Calculated properties

With optB86b-vdW, we obtain for NaOCN (R3m) a formation energy per atom of -1.0 eV atom⁻¹. Measurements on it find a formation enthalpy of -405 kJ/mol (298.15 K, critically evaluated thermochemical data).